First-principles data

Q: What does MACE-MPA-0 (machine-learned potential) give for Hf2MoWO10 [Pm] (+1% biaxial strain in the (001) plane)?
A: The cell volume per atom is 14 Å^3/atom.

Q: What does DFT-PBEsol give for tetragonal IrMn [#123]?
A: The cell volume per atom is 13 Å^3/atom.
As measured, IrMn (P4/mmm) has a volume of 13.53 Å³/atom (diffraction).

Task: estimate the AM05 result for bcc metallic silver (under 2.5 GPa pressure).
Answer: cell volume per atom 17 Å^3/atom
Measurements on Ag (Fm-3m) at ambient pressure find a volume of 17.06 Å³/atom (diffraction).

Q: What does DFT-PBEsol give for trigonal Nb3CrAl2Si2 [#156]?
A: The cell volume per atom is 16 Å^3/atom.

Task: estimate the DFT-PBEsol result for orthorhombic BaCeGe2 [#63].
Answer: cell volume per atom 28 Å^3/atom

Task: estimate the MACE-MPA-0 (machine-learned potential) result for zircon-type scandium orthovanadate [#141] (-3% isotropic strain within the (110) plane).
Answer: cell volume per atom 12 Å^3/atom
Measurements on unstrained ScVO4 (I41/amd) find a volume of 11.79 Å³/atom (296 K, diffraction).

Task: estimate the DFT-r2SCAN result for orthorhombic Cs2Rh2NiS4 [#67].
Answer: cell volume per atom 25 Å^3/atom

Task: estimate the DFT (LDA) result for tetragonal LiYO2 [#129].
Answer: cell volume per atom 12 Å^3/atom
Experiment gives LiYO2 (P21/c) a volume of 12.87 Å³/atom (diffraction).

Task: estimate the PET-OMat-S (machine-learned potential) result for Ni3Cu4 [R3m].
Answer: cell volume per atom 11 Å^3/atom

Q: What does MACE-MPA-0 (machine-learned potential) give for tetragonal Cr3PtN [#115] (remark: doubtful)?
A: The cell volume per atom is 11 Å^3/atom.

Q: What does DFT-PBEsol give for monoclinic Y2CoMnCSi2 [#8] (uniaxial [001] strain of -3%)?
A: The cell volume per atom is 15 Å^3/atom.

Q: What does DFT-r2SCAN give for Cs4Se2TeS3 [Cc] (P1 order with 38% unlike pairs)?
A: The cell volume per atom is 38 Å^3/atom.

Q: What does WC give for PbHgS2 [C2/m]?
A: The cell volume per atom is 23 Å^3/atom.

Task: estimate the DFT-r2SCAN result for Li3SbS3 [R-3] (+1% biaxial strain in the (0001) plane).
Answer: cell volume per atom 21 Å^3/atom

Task: estimate the DFT (LDA) result for VCr7 [I4/mmm] (at 6 GPa).
Answer: cell volume per atom 11 Å^3/atom

Q: What does DFT-r2SCAN give for hexagonal ZrCr6Ge6 [#191] (uniaxial [0001] strain of -0.75%)?
A: The cell volume per atom is 14 Å^3/atom.

Q: What does HSE12s give for tetragonal Hf4Fe3Rh [#123] (remark: doubtful)?
A: The cell volume per atom is 18 Å^3/atom.

Q: What does SevenNet-l3i5 (machine-learned potential) give for tetragonal ordered GeS0.25Se0.25Te0.5 [#123]?
A: The cell volume per atom is 25 Å^3/atom.

Q: What does MS-B86bl give for cubic MgZrPdCd [#216]?
A: The cell volume per atom is 19 Å^3/atom.

Task: estimate the PET-OMAD-S (machine-learned potential) result for rhombohedral Sc2C3N6 [#167] (under 2.5 GPa pressure).
Answer: cell volume per atom 13 Å^3/atom

Task: estimate the r2SCAN+rVV10 result for trigonal MoSn3S8 [#156].
Answer: cell volume per atom 22 Å^3/atom

Q: What does DFT-PBEsol give for L12 TiPt3 [Pm-3m]?
A: The cell volume per atom is 15 Å^3/atom.
When TiPt3 (Pm-3m) is measured, the volume is 14.80 Å³/atom (diffraction).

Task: estimate the MACE-MPA-0 (machine-learned potential) result for alpha-elemental tin.
Answer: cell volume per atom 36 Å^3/atom
Measurements on it find a volume of 34.19 Å³/atom (diffraction).

Q: What does PET-OMAD-S (machine-learned potential) give for Hf5ZrZn2O2 [Amm2] (at 8 GPa)?
A: The cell volume per atom is 15 Å^3/atom.

Q: What does MACE-MPA-0 (machine-learned potential) give for monoclinic Y3La3Ta2O14 [#5]?
A: The cell volume per atom is 15 Å^3/atom.

Q: What does MACE-MPA-0 (machine-learned potential) give for tetragonal Fe7InCN [#131]?
A: The cell volume per atom is 11 Å^3/atom.

Q: What does HSE06+D3 give for orthorhombic carbon diselenide [#60]?
A: The cell volume per atom is 34 Å^3/atom.

Q: What does DFT (LDA) give for hexagonal close-packed platinum?
A: The cell volume per atom is 15 Å^3/atom.
In the lab, Pt (Fm-3m) shows a volume of 15.09 Å³/atom (diffraction).

Q: What does DFT-PBEsol give for orthorhombic Sr12Ag2TlIn [#65]?
A: The cell volume per atom is 41 Å^3/atom.

Task: estimate the OFR2 result for hexagonal ScAuGa [#187].
Answer: cell volume per atom 18 Å^3/atom

Q: What does DFT-r2SCAN give for cubic Nb6NiAg [#200]?
A: The cell volume per atom is 17 Å^3/atom.

Q: What does DFT-PBEsol give for VMo2 [I4/mmm]?
A: The cell volume per atom is 14 Å^3/atom.